Within r2SCAN, AgInS2 in R-3m, rhombohedral is found to have a density of 5.96 g/cm^3 and a ΔE vs. competing phases of 47 meV/atom. Experimentally, AgInS2 (chalcopyrite, I-42d) has a density of 4.97 g/cm³.
Within r²SCAN, at 300 K with vibrations, Ca2Pb in Pnma, orthorhombic is found to have an equilibrium volume at 300 K (r2SCAN + phonons) of 33.14 A^3/atom.
Within r²SCANh, BaSrTi2O6 in Cm is found to have a heat of formation of -3.45 eV per atom.
Rb8CdBr10F40 in I422, tetragonal was studied in r²SCAN+rVV10, where its net magnetization equals 0.00 μ_B/atom.
wurtzite MgTe in P63mc, hexagonal was studied in r²SCAN+rVV10, where its density equals 3.77 g/cm^3, its ΔE vs. competing phases equals -493 meV/atom and its atomisation energy per atom equals 3.19 eV per atom. Experiment gives it a density of 3.85 g/cm³ (wurtzite). Experiment gives MgTe (phase not stated) a cohesive energy of 2.96 eV per atom (heats of formation).
Within PET-MAD, in a cluster expansion on structures that the potential relaxed and DFT didn't, Ti2NbSi in I-4 (pair: Nb Ti) is found to have an order–disorder transition temperature from an MLIP-based cluster expansion of 512 K, a temperature of complete disorder from a cluster expansion fitted to a machine-learned potential of 3173 K, an anti-site defect concentration at T = 1000 K (MLIP-trained CE) of 44.9 % and an ordering energy ΔE_ord (CE trained on ML potential energies) of 22 meV/atom.
Within the Bethe-Salpeter equation (on r²SCAN's bands), calcite-type ScBO3 in R-3c (gap: G0W0) is found to have a S_1 exciton binding energy (BSE) of 1.040 eV, a first bright exciton energy above S_1 of 0.000 meV, an E(first non-dark singlet) − E(S_1) of 0.000 meV, a first bright exciton's total oscillator strength of 0.63 per nm³, a first bright exciton's oscillator strength in its most strongly absorbed polarisation of 1.9 per nm³ and a singlet–triplet energy gap ΔE_ST of 55.9 meV.
Within r2SCAN, Zr11TiO24 in P1, triclinic is found to have a low-frequency dielectric constant of 27.2.
Within r2SCAN, LiGaF4 in Cmmm, orthorhombic is found to have a net magnetization of 0.00 μ_B/atom.
Hf4InC2S in P-6m2, hexagonal was studied in r2SCAN, where its ρ(300 K) equals 16.3 micro-ohm cm.
KTlWO4 in P212121, orthorhombic was studied in r²SCAN+rVV10, where its density equals 6.35 g/cm^3, its ΔE vs. competing phases equals -6 meV/atom and its atomisation energy per atom equals 5.38 eV per atom.
alpha-PdCl2 in Pnnm, orthorhombic was studied in r²SCAN+rVV10, where its mean atomic volume equals 23.9 A^3/atom. When it is measured, the volume is 23.33 Å³/atom (diffraction).
Within r2SCAN, ordered Ta0.5Nb0.5S4 in Cc, monoclinic is found to have an effective mass of electrons of 0.87 m_e.
cubic K2LiAlH6 was studied in r²SCAN+rVV10, where its pressure derivative of the average refractive index (dn/dP) equals 7.56 10⁻³ per GPa, its stress-optical constant C_max equals 14.4 per TPa, its max. AOFM for longitudinal acoustic waves equals 2.14 10⁻¹⁵ s³/kg and its Brillouin figure (n⁷p²/ρv)_max equals 128 10⁻⁹ m² s/kg.
ordered Zr0.5Ti0.5 in P-6m2, hexagonal was studied in r2SCAN, where its net magnetization equals 0.04 μ_B/atom.
Within HSE06, Rb3BN2 in C2/c, monoclinic is found to have a theoretical minimum direct band gap of 2.69 eV.
Within r2SCAN, NaSrZn2H2 in R3m, rhombohedral is found to have a theoretical band gap E_g of 0.00 eV.
Within r²SCAN+rVV10, Hg2GeSe4 in Pmn21, orthorhombic is found to have a net magnetization of 0.00 μ_B/atom.
Within r2SCAN, NbNiSi in Pnma, orthorhombic is found to have a theoretical band gap E_g of 0.00 eV.
Within phonons alone in PBEsol, at 300 K, YIn2 in Cmmm, orthorhombic is found to have a 300 K mean free path of conduction electrons of 8.3 nm.
Within r2SCAN, Y2Ge3 in Immm, orthorhombic is found to have a net magnetization of 0.00 μ_B/atom.
Within r²SCAN+rVV10, 2H-MoS2 in P63/mmc is found to have a mean atomic volume of 18.2 A^3/atom. As measured, it has a volume of 17.86 Å³/atom (diffraction).
Within r2SCAN, AcB2C2 in P4/mbm, tetragonal is found to have a net magnetization of 0.00 μ_B/atom.
CrP3 in Pnma, orthorhombic was studied in r2SCAN, where its net magnetization equals 0.00 μ_B/atom.